compound  symmetry  case  theory  remark  result  experimental value
Ag2Cu (1 0 1)  P4/nmm  8.2 Å thick  HISS  -  density of states N(E) averaged over approximately EF ± 0.2 eV 0.272 states/eV per atom  -
Sn2As2Te5  P-3m1  -  rVV10  -  enthalpy of formation -0.12 eV per atom  -
antiperovskite Sr3SnO  Pm-3m  Si substitutional on Sn, on 1 of 7 sublattice sites  rev-vdW-DF2  doubtful: it includes the strain energy of another functional's geometry  ΔE_sub 1.13 eV  -
W  Im-3m  -  HSE06  -  calculated electronic band gap 0.00 eV  band gap = 0 eV (a metal, no gap)
Zr2Pt3Se10  C2/m  nanosheet, 2-layer  rVV10  -  energy of cleavage 0.45 J/m2  -
Cd2HgSSe2  Cmc21  (010) surface, 7.4 Å film  r2SCAN  -  calculated Eg (direct) 1.480 eV  -
Ba2RhNi  R3m  -  PBEsol  -  atomic volume 32.6 Å3/atom  -
InAlTe3  Cc  (010) surface, 12.9 Å film  PET-OMAD-S (machine-learned potential)  -  E_surf 0.33 J/m2  -
La2FeAlO6  C2/m  -  SOGGA  not the ground state  maximum local spin moment 3.965 μ_B  -
Ta2W4Mo  R-3m  Mn substitutional on W (next to 3 Mo, 4 Ta and 7 W), on 1 of 16 sublattice sites  r2SCAN  -  lattice parameter a 4.495 Å; c 19.44 Å; average distance from the dopant site to its 14 nearest neighbors 2.920 Å; ΔV_atom/V_atom -0.984 %  -
Hf2TaAu (1 1 0)  P4/mmm  11.8 Å thick  WC  -  work function 4.21 eV  -
Mg4SnSe2STe2  Pm  -  HSE03  -  calculated electronic band gap 0.84 eV  -